Simulation summary

In the lab, Mg0.25Zn0.75O (alloy, P63mc) shows a band gap of 3.83 eV (film, optical absorption). ordered Mg0.25Zn0.75O (Cc, No. 9) was studied in HSE06@PBE, where its calculated band gap equals 3.1 eV.
ordered Sn0.5Si0.5C (P-4m2, No. 115) (+0.8% uniaxial strain along [100]) was studied in hybrid DFT (HSE06), where its calculated band gap equals 2.0 eV.
CaC2-type BaO2 (+2% uniaxial strain along [100]) was studied in GW (G0W0@PBE), where its calculated band gap equals 3.8 eV.
Within DFT (PBE), TiVCN (P4/mmm, No. 123) (-1% uniaxial strain along [001]) is found to have a calculated band gap of 0.0 eV.
Within PW91, LiSbTe2 (R-3m, No. 166) is found to have a calculated band gap of 0.7 eV.
Within HSE06@PBE, Y2Al3BN6 (Cm) is found to have a calculated band gap of 3.2 eV.
Within MS2, ZrGeSi2O8 (C2/m, No. 12) (at 4 GPa) is found to have a calculated band gap of 3.5 eV.
Within hybrid DFT (HSE06), AlIn2N3 (Cmc2_1, No. 36) is found to have a calculated band gap of 2.1 eV.
Experiment gives unstrained Li2O (Fm-3m) an optical gap of 6.6 eV (optical absorption). Within HSE06@PBE, Li2O (Fm-3m) (-1% biaxial strain in the (111) plane) is found to have a calculated band gap of 6.7 eV.
As measured, unstrained AlN (wurtzite, P63mc) has a band gap of 6.2 eV (300 K, direct). Within HSE06@PBE, wurtzite AlN (-1.5% biaxial strain in the (0001) plane) is found to have a calculated band gap of 5.7 eV.
Within DFT (PBE), Sc5Ga2N7 (C2/m) (on the lattice of Sc5Al2N7) is found to have a calculated band gap of 0.6 eV.
In experiments on unstrained TiSi (Pnma), the band gap is 0 eV (metallic, no gap). Within DFT (PBEsol), FeB-type TiSi (-2.4% biaxial strain in the (100) plane) is found to have a calculated band gap of 0.0 eV.
In experiments on KBr (Fm-3m), the band gap is 7.4 eV. KBr (Pm-3m) was studied in GW (G0W0@PBE), where its calculated band gap equals 6.5 eV.
ordered MgS0.75Te0.25 (Pm, No. 6) (+2.25% uniaxial strain along [010]) was studied in DFT (PBEsol), where its calculated band gap equals 2.1 eV.
In experiments on unstrained HgS (P3121), the band gap is 2.0 eV (red form). Within HSE06@PBE, cinnabar (HgS) (P3_221, No. 154) (-2.25% biaxial strain in the (10-10) plane, other dimensions held) is found to have a calculated band gap of 1.7 eV.
Within HSE06@PBE, Na3OCl (Pm-3m) (-2% biaxial strain in the (111) plane) is found to have a calculated band gap of 3.7 eV.
Measurements on unstrained InLiS2 (Pna21) find a band gap of 3.56 eV (298 K). Within DFT (r2SCAN), InLiS2 (I-42d, No. 122) (on the lattice of LiInSe2) is found to have a calculated band gap of 2.4 eV.
WPtS2Se2 (C2/m) was studied in r2SCAN+rVV10, where its calculated band gap equals 0.0 eV.
CuVBr2F (P2/m, No. 10) was studied in DFT (r2SCAN) (remark: doubtful), where its calculated band gap equals 0.6 eV.
Within SCAN, ordered Sb2Se0.75Te0.25 (P3m1, No. 156) (-3.6% biaxial strain in the (0001) plane, other dimensions held) is found to have a calculated band gap of 0.0 eV.
In experiments on unstrained GaAs0.5Sb0.5 (alloy, F-43m), the band gap is 0.81 eV. Within mBJ, CuAu-I-type GaAs0.5Sb0.5 (on the lattice of Al2AsSb) is found to have a calculated band gap of 0.7 eV.
Nb2Hf3CN4 (R-3m, No. 166) (+5.4% shear strain between [1-100] and [0001]) was studied in DFT (r2SCAN), where its calculated band gap equals 0.0 eV.
Experiment gives GeO2 (P42/mnm) a band gap of 4.68 eV (rutile). Within HSE06@PBE, argutite (GeO2) is found to have a calculated band gap of 3.4 eV.
Measurements on W0.5Mo0.5S2 (alloy, P63/mmc) find a band gap of 1.4 eV (photoluminescence at ambient conditions). ordered W0.5Mo0.5S2 (P-3m1, No. 164) was studied in optB88-vdW, where its calculated band gap equals 0.9 eV.